Computed values

## hexagonal C40 TiSi<sub>2</sub>
r2SCAN results
formation enthalpy: -0.51 eV atom⁻¹
experiment: TiSi2 (Fddd): formation enthalpy -0.5904 eV/atom (powder, high-temperature calorimetry)

## GaAlAsBi (space group P3m1)
r2SCAN results
formation enthalpy: -0.20 eV atom⁻¹

## Nb2W2CN (space group I-4m2)
SevenNet-l3i5 (machine-learned potential) results
formation enthalpy: -0.37 eV atom⁻¹

## Mg<sub>2</sub>SnPbS<sub>2</sub>Se<sub>2</sub> (space group Cm, No. 8)
optB88-vdW results
formation enthalpy: -1.10 eV atom⁻¹